Simulation summary

a (100)-oriented Ag2Zr surface (I4/mmm) (3.5 Å film) was studied in DFT-LDA, where its calculated VBM–CBM gap equals 0.0 eV.

Within r2SCAN meta-GGA, a neutral tantalum-on-ruthenium antisite defect (next to 4 Ta and 4 Ti) in Ru6NbTa2Ti3 (P-3m1) (36-atom cell) is found to have a mean outward displacement of first-shell atoms from the defect site of -0.001 Å and a maximum displacement of a host atom from its unrelaxed position of 0.041 Å.

Hf3Y4O12 (P-1) was studied in r²SCAN+rVV10 (remark: doubtful: it includes the strain energy of another functional's geometry), where its formation enthalpy equals -4.0 eV/atom.

Within HSE12, a neutral F vacancy (site 3 of 3) in CuZnF5 (C2/c) (28-atom cell) (remark: not the ground state; doubtful) is found to have a calculated largest spacing between adjacent energy levels near the Fermi level of 3.120 eV.

SnI2O6F2 (P21) was studied in HSE06+D3(BJ), where its calculated largest spacing between adjacent energy levels near the Fermi level equals 4.966 eV and its calculated energy separation between the highest filled and lowest empty states equals 4.966 eV. When it is measured, the band gap is 4.08 eV.

Iodine at the tellurium position (3-fold site) in rhombohedral dibismuth tritelluride (1 in 21) was studied in r²SCAN+D3(BJ) (remark: doubtful), where its energy of substitution equals 0.0 eV.

Within HSE06 hybrid DFT, the (010) surface of Ca2Ir2InSn3 (Cm) (10.8 Å film) is found to have an electron work function of 4.1 eV.

Within vdW-DF-cx, ordered Sn0.375Si0.125Ge0.5 (Amm2) is found to have a mean density of states in a window of roughly ±0.4 eV centred on EF of 0.110 states/eV per atom.

Within r²SCAN+rVV10, ZnCdSnGeAs4 (P1) (remark: doubtful: it includes the strain energy of another functional's geometry) is found to have an E_mix (ref. ZnCdGe2As4 and ZnCdSn2As4, both P1) of 6.996 meV/atom.

Within GGA-PBEsol, a neutral La vacancy (12-fold site) in La2Pd5Ge2 (P4/mmm) (36-atom cell) is found to have a mean density of states in a window of roughly ±0.4 eV centred on EF of 0.544 states/eV per atom.

AlRuIr3Ta3 (I4/mmm) was studied in r2SCAN meta-GGA, where its formation enthalpy equals -0.7 eV/atom.

Within r2SCAN meta-GGA, a neutral iridium vacancy (site 1 of 3) in Ir2K3O6 (R-3) (44-atom cell) is found to have a total spin magnetic moment of the cell of 3 μB.

A neutral interstitial hydrogen atom in AuPd2Te6 (P-31m) (27-atom cell) was studied in r2SCAN meta-GGA (remark: doubtful: the cells may differ in a second way, such as a distortion that only some of them made, so their differences needn't come from the stated change), where its mean density of states in a window of roughly ±0.4 eV centred on EF equals 0.475 states/eV per atom.

The (110) surface of MnFe3PtPd (Pmm2) (6.4 Å film) was studied in r2SCAN meta-GGA, where its mean density of states in a window of roughly ±0.2 eV centred on EF equals 0.558 states/eV per atom, its electron spin polarization in an energy window around EF equals -41.96 % and its max. atomic spin moment ms equals 4.097 μB.

Au6Pd3Mn2 (C2/m) was studied in HSE06 hybrid DFT, where its mean density of states in a window of roughly ±0.4 eV centred on EF equals 0.272 states/eV per atom, its electron spin polarization in an energy window around EF equals -14.32 % and its max. atomic spin moment ms equals 4.494 μB.

Ni3Co3Cr2 (Fmmm) was studied in MEAM (force field), where its compression modulus equals 208 GPa.

Within GGA-PBEsol, a neutral Ga vacancy (next to 2 As and 2 P) in Ga3Al4P2As5 (I-4m2) (28-atom cell, from the pure elements) is found to have an E_form of 3.9 eV.

WU3N8 (Pm-3m) was studied in WC, where its me* equals 0.87 m0.

Sn2Si6C2Ge5P (Cm) (middle pair) was studied in mBEEF, where its mean density of states in a window of roughly ±0.4 eV centred on EF equals 0.139 states/eV per atom.

Cs2NbOCl5 (I4mm) was studied in r2SCAN meta-GGA, where its calculated largest spacing between adjacent energy levels near the Fermi level equals 2.453 eV and its calculated energy separation between the highest filled and lowest empty states equals 2.453 eV.

a (110)-oriented SnAuPd surface (I4mm) (7.5 Å film) was studied in HSE06 hybrid DFT, where its mean density of states in a window of roughly ±0.2 eV centred on EF equals 0.342 states/eV per atom.

Within DD-r²SCANH, a neutral Zn vacancy in YZnGeN3 (Cc) (36-atom cell) is found to have a calculated energy separation between the highest filled and lowest empty states of 2.017 eV, a total spin magnetic moment of the cell of 2 μB and a max. atomic spin moment ms of 0.659 μB.

A neutral oxygen vacancy (6-fold site) in Ca2MnO4 (dicalcium manganate) (Cmce) (28-atom cell) was studied in r²SCAN+rVV10 (remark: not the ground state), where its total spin magnetic moment of the cell equals 14 μB and its max. atomic spin moment ms equals 3.494 μB.

Within HISS+SOC, the (100) surface of Li4CuNBr2 (Immm) (7.3 Å film) is found to have an E_vac − E_CBM of 2.3 eV.